Simulation summary

When In$_2$Ga$_3$P$_4$As (Cm) (at 4 GPa) is calculated with r2SCAN meta-GGA, the volume is 21.7 Å³/atom.

We ran HSE06+D3(BJ) on CBr$_4$ phase II (at 2 GPa) and found that its volume is 25.3 Å³/atom. In experiments on CBr4 (C2/c) at ambient pressure, the volume is 31.88 Å³/atom (diffraction).

We ran DFT-LDA on fcc Ar (Fm-3m) (+0.8% biaxial strain in the (111) plane) and found that its volume is 30.4 Å³/atom.

We ran r2SCAN meta-GGA on Ni$_3$B (I-42m) and found that its volume is 9.1 Å³/atom. In experiments on Ni3B (Pnma), the volume is 9.48 Å³/atom (293 K, diffraction).

We ran mBEEF on MoPt (Pmma) (+3% biaxial strain in the (001) plane) and found that its volume is 15.2 Å³/atom.

When Ga$_4$Se$_4$TeS (C2/m) is calculated with rev-vdW-DF2, the volume is 22.6 Å³/atom.

We ran r2SCAN meta-GGA on Ba$_2$ScBiSn$_2$O$_9$ (Cmmm) and found that its volume is 13.9 Å³/atom.

We ran GFN1-xTB (tight binding) on Si$_4$CSn$_3$ (Pmm2) (+2% biaxial strain in the (001) plane) and found that its volume is 21.7 Å³/atom.